DFT results

Sr2Cu [Fm-3m] by rev-vdW-DF2 (remark: doubtful: the average over energy may be far from the value at the Fermi level itself, and can even change the other way) => N(E) within ~0.2 eV of EF 1.059 states/eV per atom
Zn2PbSnS4 [P2/m] by PBEsol0 => theoretical energy band gap 0.79 eV
Sn3As2SeS5 [P1], -1% biaxial strain in the (010) plane by PBEsol => strain-induced change in total energy 0.620 meV atom⁻¹, ⟨σ∥⟩ (tension positive) -0.395 GPa
AgCuSb [F-43m], biaxially strained by -1.5% in the (001) plane by LDA+SOC => N(E) within ~0.2 eV of EF 0.345 states/eV per atom, average electron speed at the Fermi level 9.422 10⁵ m/s
Co7Ga [Fm-3m] by PBEsol => volume 10.7 Å³ per atom
Co3RhFe2Ga2 [Fmmm] by PBEsol => bulk modulus 208 GPa
LaTaAs [P4/nmm] by r2SCAN => density ρ 9.535 g/cm^3, mean nearest-neighbour (NN) spacing 2.854 Å, lattice parameter along the a axis 4.059 Å, length of lattice vector c 8.347 Å, average distance from the Ta site to its 8 nearest neighbors 2.803 Å
kotulskite (PdTe) [P6_3/mmc], +2.4% axial strain along [1-100] at fixed cross-section by v2-sregTM (remark: doubtful) => average electron speed at the Fermi level 5.498 10⁵ m/s
Na2AgScCl6 [R-3] by r²SCAN+D3(BJ)-ATM => formation energy from the elements -1.98 eV atom⁻¹
Ru3Al5 [Pmm2] by PBEsol (remark: without LO-TO splitting) => highest optical phonon frequency at Γ 431 cm-1
Cd5SSe3Te [R3m], under uniaxial strain of +2.4% in the [11-20] direction by HSE06 => theoretical smallest direct gap 0.735 eV, strain-induced change in total energy 2.403 meV atom⁻¹, applied uniaxial stress (σ > 0 for tension) 1.089 GPa
Hf2Ru3Sn [P-3m1] by PBEsol => softest optical mode frequency at q = 0 (negative if unstable) 139.2 cm-1
Zr5RuAl4 [P4/mmm] by MS-PBEl (remark: doubtful: it includes the strain energy of another functional's geometry) => formation energy from the elements -0.46 eV atom⁻¹
CsCl-type TiRh by HSE06 => volume 14.6 Å³ per atom [measured: TiRh (P4/mmm): volume = 14.60 Å³/atom (diffraction)]
BaNiSi2 [R3m] by r2SCAN => density ρ 5.043 g/cm^3, mean nearest-neighbour (NN) spacing 2.577 Å, lattice parameter along the a axis 3.949 Å, length of lattice vector c 18.44 Å, average distance from the Ba site to its 11 nearest neighbors 3.465 Å
CSi3 [P-6m2] by PET-OMat-S (machine-learned potential) => volume 14.8 Å³ per atom
PtNiAl2 [Cm] by r2SCAN => electron-phonon resistivity at 300 K 11.2 μΩ cm
Mg4CuAg2 [R-3m] by rev-vdW-DF2 => N(E) within ~0.2 eV of EF 0.325 states/eV per atom
Sn2CSi5 [P-42m] by PBEsol => volume 20.0 Å³ per atom
RuMoSi4C6 [P3m1] by HISS => volume 10.8 Å³ per atom
Ca6InGaO2 [Fm-3m] by PBEsol (remark: without LO-TO splitting) => highest optical phonon frequency at Γ 334 cm-1
NbPdGe [I4mm] by HSE06 => theoretical energy band gap 0.00 eV
ordered MnS0.8Se0.2 [Cm] by PBEsol (remark: not the ground state) => softest optical mode frequency at q = 0 (negative if unstable) 54.44 cm-1
BaAu2SiSe4 [I222] by TM => orientationally averaged effective hole mass (harmonic average) 0.481 mₑ